Compound; Symmetry; Case; Theory; Remark; Result; observed
NaLaHfO4; #129; -; r2SCAN+D3(BJ); -; cell volume per atom 14.7 Å3/atom; -
V4Ni; #12; (001) biaxial strain, ε = -1.5%; r²SCAN; -; cell volume per atom 12.4 Å3/atom; -
RbZn5; #191; -; GGA-PBEsol; -; K0 41 GPa; -
Y2Pt2Sn; #71; -; MACE-MPA-0 (machine-learned potential); -; cell volume per atom 22.3 Å3/atom; -
ScAlO3; #11; (100) biaxial strain, ε = -3%; MACE-MPA-0 (machine-learned potential); -; cell volume per atom 11.8 Å3/atom; unstrained ScAlO3 (Pnma): volume = 9.30 Å³/atom (283 K, diffraction)
RbK4AuP2; #166; -; HSE; -; lowest q = 0 optical phonon frequency ν_opt (minus sign if imaginary) 43.78 1/cm; -
NbTa4Mo; P3m1; -; GGA-PBEsol; -; K0 214 GPa; -
Ga5Al2SbAs6; #160; -; GGA-PBEsol; -; cell volume per atom 23.5 Å3/atom; -
HfTiMoZn; #99; -; PET-OMat-S (machine-learned potential); -; K0 119 GPa; -
Ag4TiTe4; #121; -; GAM; -; cell volume per atom 32.9 Å3/atom; -
K2Li2ZrSe4; #12; -; HSE; -; lowest q = 0 optical phonon frequency ν_opt (minus sign if imaginary) 68.06 1/cm; -
VFe2ZnN; P4/mmm; -; SCAN; not the ground state; "D(E) averaged from about 0.2 eV below to about 0.2 eV above EF 0.587 states/eV per atom; spin polarisation in the vicinity of the Fermi level -62.45 %; largest on-site spin moment 2.563 μB"; -